Calculated properties

GGA-PBEsol run on ordered Zn0.5Hg0.5S0.5Se0.5 (Pmm2, orthorhombic), Se-site Cl, under +3% of biaxial strain in the (001) plane ({001} on the underlying tetragonal axes), 12.5% Cl finished: unit-cell edge length a = 4.137 angstrom, lattice constant b = 4.195 angstrom, c = 5.650 angstrom, average distance from the dopant site to its 4 nearest neighbors = 2.774 angstrom, volume change per atom = 1.334 %
GGA-PBEsol run on ordered Ge0.5Si2.5N4 (Pm, monoclinic) finished: unit-cell edge length a = 7.678 angstrom, lattice constant b = 2.939 angstrom, c = 7.701 angstrom, cell angle beta (conventional cell) = 119.8 deg
GGA-PBEsol run on ordered Ga0.8Al0.2As (Imm2, orthorhombic) finished: unit-cell edge length a = 4.010 angstrom, lattice constant b = 20.04 angstrom, c = 5.664 angstrom
r²SCAN run on ordered Ga0.25Al0.75As0.75Sb0.25 (R3m, rhombohedral) finished: unit-cell edge length a = 8.207 angstrom, c = 10.04 angstrom
GGA-PBE run on Pd-Bi compound PdBi (P6_3/mmc, hexagonal) finished: unit-cell edge length a = 4.338 angstrom, c = 5.705 angstrom [experiment: a = 4.23, c = 5.69 Å (sobolevskite)]
GGA-PBEsol run on Mg2ZnO3 (magnesium zinc oxide) (P-3m1, trigonal) finished: unit-cell edge length a = 2.999 angstrom, c = 7.310 angstrom, mass density = 4.725 g/cc, mean nearest-neighbour distance = 2.109 angstrom, smallest interatomic separation = 2.100 angstrom
GGA-PBEsol run on fcc palladium, Au substitutional, 1 in 27 finished: unit-cell edge length a = 3.882 angstrom, average distance from the dopant site to its 12 nearest neighbors = 2.757 angstrom, volume change per atom = 0.624 %
r²SCAN run on ordered Mg0.5Zn0.5Sn2O5 (Amm2, orthorhombic), O-site N (next to 3 Sn and 1 Zn), 10% N finished: unit-cell edge length a = 10.31 angstrom, lattice constant b = 3.981 angstrom, c = 10.32 angstrom, average distance from the dopant site to its 4 nearest neighbors = 2.218 angstrom, volume change per atom = 1.240 %
GGA-PBEsol run on WSiC2 (P6_3mc, hexagonal) finished: unit-cell edge length a = 3.083 angstrom, c = 11.22 angstrom
GGA-PBEsol run on Ti2HfCN2 (I4/mmm, tetragonal) finished: unit-cell edge length a = 3.103 angstrom, c = 12.91 angstrom, mass density = 8.392 g/cc, mean nearest-neighbour distance = 2.105 angstrom, smallest interatomic separation = 2.063 angstrom
GGA-PBE run on ordered Mg0.5Cd0.5S0.75Se0.25 (Cmmm, orthorhombic), Se-site Br, under -1% of biaxial strain in the (010) plane ({001} on the underlying tetragonal axes), 1 in 4 finished: unit-cell edge length a = 7.623 angstrom, lattice constant b = 11.09 angstrom, c = 3.810 angstrom, average distance from the dopant site to its 6 nearest neighbors = 2.881 angstrom, volume change per atom = 0.874 %
GGA-PBEsol run on TaWMo2N4 (tantalum tungsten molybdenum nitride) (P3m1, trigonal) finished: unit-cell edge length a = 2.990 angstrom, c = 12.30 angstrom
DFT-LDA run on zinc-blende cadmium telluride (F-43m, cubic), Cd-site Hg, 1 in 16 finished: unit-cell edge length a = 6.424 angstrom, average distance from the dopant site to its 4 nearest neighbors = 2.793 angstrom, volume change per atom = 0.094 %
GGA-PBE run on In4As3Sb (Amm2) finished: unit-cell edge length a = 4.457 angstrom, lattice constant b = 8.921 angstrom, c = 12.61 angstrom
GGA-PBE run on SnSi5 (tin silicide) (P3m1, trigonal) finished: unit-cell edge length a = 4.004 angstrom, c = 9.830 angstrom
GGA-PBE run on LiAgF2 (lithium silver fluoride) (P3m1, trigonal), Ag-site Pb, 1 in 9 finished: unit-cell edge length a = 3.196 angstrom, c = 6.307 angstrom, average distance from the dopant site to its 4 nearest neighbors = 2.389 angstrom, volume change per atom = 3.930 %
GGA-PBEsol run on orthorhombic lead fluoride, Pb-site In, 12.5% In finished: unit-cell edge length a = 6.413 angstrom, lattice constant b = 3.823 angstrom, c = 7.622 angstrom, average distance from the dopant site to its 7 nearest neighbors = 2.418 angstrom, volume change per atom = -0.984 %
GGA-PBE run on HfVN2 (hafnium vanadium nitride) (Pmmn, orthorhombic) finished: unit-cell edge length a = 2.993 angstrom, lattice constant b = 5.332 angstrom, c = 5.116 angstrom, mass density = 10.47 g/cc, mean nearest-neighbour distance = 2.146 angstrom, smallest interatomic separation = 2.124 angstrom
GGA-PBEsol run on TiSiC2 (P63mc), Sb substituting for Ti, 25% Sb finished: unit-cell edge length a = 3.226 angstrom, c = 10.62 angstrom, volume change per atom = 3.590 %
GGA-PBE run on FeNbO4 (iron(III) niobate) (F222, orthorhombic) finished: unit-cell edge length a = 5.465 angstrom, lattice constant b = 5.467 angstrom, c = 10.08 angstrom
GGA-PBEsol run on Te2Se (C2, monoclinic) finished: unit-cell edge length a = 7.230 angstrom, lattice constant b = 4.236 angstrom, c = 5.680 angstrom
GGA-PBE run on ordered In0.6Al0.4P0.6As0.4 (Cm, monoclinic) finished: unit-cell edge length a = 7.178 angstrom, lattice constant b = 4.144 angstrom, c = 17.14 angstrom
r²SCAN run on delafossite silver aluminate (R-3m, rhombohedral) finished: unit-cell edge length a = 2.879 angstrom, c = 18.38 angstrom [experiment: a = 2.887, c = 18.316 Å (3-layer polytype, powder XRD)]
GGA-PBEsol run on WGeSi (I4mm, tetragonal) finished: unit-cell edge length a = 3.256 angstrom, c = 8.005 angstrom